InTe (R-3m), sheet, 3 layers / HSE06+D3 / calculated smallest direct gap 1.337 eV / hole mass (harmonic mean over directions) 3.801 m_e; vs experiment: InTe (P63/mmc): band gap 2.1 eV (film, 1 layer, scanning tunnelling spectroscopy)
Ag2HgSiSe3Te(010) surface (Cm), thickness t = 12.5 Å / HSE06 / calculated smallest direct gap 1.603 eV
CsRb4I5(11-20) surface (R-3m), thickness t = 5.2 Å / HSE06 / calculated smallest direct gap 4.614 eV
Ge3Se4(010) surface (C2/m), thickness t = 5.6 Å / HSE06 / calculated smallest direct gap 0.601 eV
Ag2Zn2TeO6(010) surface (C2/m), thickness t = 9.2 Å / HSE06 / calculated smallest direct gap 2.511 eV
H3CdSI3 (P1), ultrathin sheet, layer count 1 / HISS / calculated smallest direct gap 4.288 eV / hole mass (harmonic mean over directions) 1.166 m_e
PbSnSe2 (R3m), ultrathin sheet, layer count 1 / r2SCAN+rVV10 / calculated smallest direct gap 1.242 eV
BaCaCdSb2(100) surface (Cmc21), thickness t = 9.4 Å / WC / calculated smallest direct gap 0.918 eV
Cs2CdAsH(010) surface (P21/m), thickness t = 4.5 Å / PBEsol / calculated smallest direct gap 1.372 eV
Cd4HgSeTe4(010) surface (Imm2), thickness t = 11.4 Å / HSE12 / calculated smallest direct gap 1.771 eV
SnAt2 (P63mc) / TASK / calculated smallest direct gap 2.028 eV
NaPSe3(010) surface (C2/m), thickness t = 11.5 Å / PBEsol / calculated smallest direct gap 1.308 eV